Calculated properties

1. MgBeSn2As4 [I-4]: r2SCAN+rVV10 calculated least direct gap 0.92 eV
2. kesterite Cu2ZnSnSe4 [I-4]: HSE calculated least direct gap 0.88 eV, calculated band gap with spin-orbit coupling 0.81 eV, density 5.54 g/cm³, energy above competing phases -13 meV/atom; vs observed: band gap = 1.05 eV (kesterite, 300 K, direct), band gap = 1.0 eV (direct), density = 5.67 g/cm³
3. PbSc2Se4 [Pnma]: HSE calculated least direct gap 2.20 eV
4. BaSnGe3O9 [P-6c2]: r2SCANh calculated least direct gap 4.83 eV, density 4.83 g/cm³, energy above competing phases 5 meV/atom
5. Al2SiSe [I-42d]: HSE calculated least direct gap 1.97 eV, density 2.85 g/cm³, energy above competing phases 68 meV/atom
6. triclinic SrV2(PO4)2F2 [No. 1]: r2SCAN+U calculated least direct gap 1.49 eV, calculated band gap with spin-orbit coupling 1.45 eV
7. Al2WO6 [P42/mnm]: HSE calculated least direct gap 3.05 eV, calculated band gap with spin-orbit coupling 3.05 eV
8. CsLa2CuSe4 [Cmcm]: HSE calculated least direct gap 1.91 eV
9. tetragonal Sr2CoN2 [No. 139]: r²SCAN calculated least direct gap 0.78 eV
10. monoclinic HgCd2O3 [No. 12]: HSE calculated least direct gap 1.56 eV
11. tetragonal Ca2HgZnS4 [No. 121]: HSE calculated least direct gap 2.70 eV, calculated band gap with spin-orbit coupling 2.54 eV
12. trigonal K2Sr2Si2O7 [No. 162]: HSE calculated least direct gap 6.17 eV
13. SrTi4O9 [Pmmn]: HSE calculated least direct gap 4.73 eV
14. chalcopyrite CuBS2: HSE calculated least direct gap 2.74 eV; vs observed: band gap = 3.61 eV (powder, UV-Vis diffuse reflectance)
15. rhombohedral aluminium monoselenide [No. 160]: HSE calculated least direct gap 2.94 eV
16. BiGeTe3 [R-3]: HSE calculated least direct gap 0.83 eV, calculated band gap with spin-orbit coupling 0.16 eV
17. monoclinic CuNiV4O12 [No. 5]: r2SCAN+U calculated least direct gap 2.11 eV
18. orthorhombic La3GaO6 [No. 36]: HSE calculated least direct gap 5.62 eV, calculated band gap with spin-orbit coupling 5.47 eV
19. monoclinic TlHgO [No. 12]: HSE calculated least direct gap 2.04 eV, calculated band gap with spin-orbit coupling 1.54 eV, density 8.85 g/cm³, energy above competing phases 15 meV/atom
20. Sr3V2O8 [R-3m]: HSE calculated least direct gap 5.48 eV; vs observed: band gap = 3.45 eV (powder, 295 K, UV-visible diffuse reflectance)
21. orthorhombic LaScS3 [No. 62]: HSE calculated least direct gap 2.79 eV, calculated band gap with spin-orbit coupling 2.77 eV
22. chalcopyrite-ordered Ga2SbAs: HSE calculated least direct gap 1.07 eV; vs observed: GaAs0.5Sb0.5 (alloy, F-43m): band gap = 0.81 eV
23. tetragonal AgCd2InSe4 [No. 121]: HSE calculated least direct gap 1.17 eV
24. CdSeO4 [Pmn21]: HSE calculated least direct gap 4.41 eV, calculated band gap with spin-orbit coupling 4.23 eV